* Zr$_2$PtCuAl$_4$ (Amm2, no. 38): DFT-PBEsol atomic volume 16.4 Å³ per atom
* TaCoRh (C2/m, no. 12): DFT-r2SCAN atomic volume 13.8 Å³ per atom
* CrCo$_3$Ni (Cm, no. 8): HSE12s (remark: doubtful: it relaxed to a cell whose proportions differ from the given one's by over 8%) atomic volume 13.7 Å³ per atom
* SeOCl2 (P21/m): r2SCAN+D3(BJ) atomic volume 24.8 Å³ per atom
* ordered Si$_{0.5}$Ge$_{0.5}$ (P3m1, no. 156), at a pressure of 1.5 GPa: Tersoff (force field) atomic volume 20.9 Å³ per atom
* LaNi (R$\bar{3}$m, no. 166): DFT-PBEsol atomic volume 24.8 Å³ per atom
* ordered Ga$_{0.6}$Al$_{0.4}$As (I$\bar{4}$m2, no. 119): GFN1-xTB (tight binding) atomic volume 23.1 Å³ per atom
* ordered Sn$_{0.5}$Ge$_{2.5}$C (R3m, no. 160): DFT-r2SCAN atomic volume 18.8 Å³ per atom
* BaTiP$_2$S$_8$ (P$\bar{3}$, no. 147): DFT-HSE06 atomic volume 22.3 Å³ per atom
* RhAsS (P2$_1$3, no. 198): PET-MAD-S 1.6 (machine-learned potential) atomic volume 16.3 Å³ per atom
* rutile stannic oxide (P4$_2$/mnm, no. 136), +1.2% (110) biaxial strain: PET-OMat-S (machine-learned potential) atomic volume 12.9 Å³ per atom; vs experiment: unstrained SnO2 (P42/mnm): volume = 11.92 Å³/atom (diffraction)
* Mg4IrAgGe2 (P-6m2): DFT-PBEsol atomic volume 18.0 Å³ per atom
* Rh$_2$CuTi$_3$ (Cmmm, no. 65): DFT-HSE06 atomic volume 14.5 Å³ per atom
* Cs$_2$Na$_2$HfTe$_4$ (C222, no. 21): DFT-HSE06 atomic volume 45.4 Å³ per atom
* silver tetraiodomercurate(II) (Ag$_2$HgI$_4$) (P$\bar{4}$2m, no. 111): TM atomic volume 36.3 Å³ per atom; vs experiment: volume = 36.41 Å³/atom (diffraction)
* Hf$_3$Ni$_2$IrCu$_3$Al$_3$ (Imm2, no. 44): r2SCAN+rVV10 atomic volume 14.4 Å³ per atom
* ZrTi$_2$CdIn$_2$ (I4/mmm, no. 139): BEEF-vdW atomic volume 20.3 Å³ per atom
* BaHgAsH (P4/nmm, no. 129): DFT-PBEsol atomic volume 21.6 Å³ per atom
* SnMg$_3$O$_4$ (P$\bar{4}$m2, no. 115): r2SCAN+rVV10 atomic volume 13.4 Å³ per atom
* BiAlO$_3$ (P4mm, no. 99), at a pressure of 20 GPa: mBEEF atomic volume 10.0 Å³ per atom
* VP (P-6m2): DFT (LDA) atomic volume 12.6 Å³ per atom; vs experiment: VP (P63/mmc): volume = 13.62 Å³/atom (diffraction)
* BaSrSeSO$_8$ (P3m1, no. 156): DFT-r2SCAN atomic volume 17.8 Å³ per atom
* SrMgZrPt2 (I-4m2): DFT-HSE06 atomic volume 22.7 Å³ per atom
* ordered ZnS$_{0.5}$Se$_{0.5}$ (P3m1, no. 156), +1.5% uniaxial deformation along [0001]: Stillinger-Weber (force field) atomic volume 21.5 Å³ per atom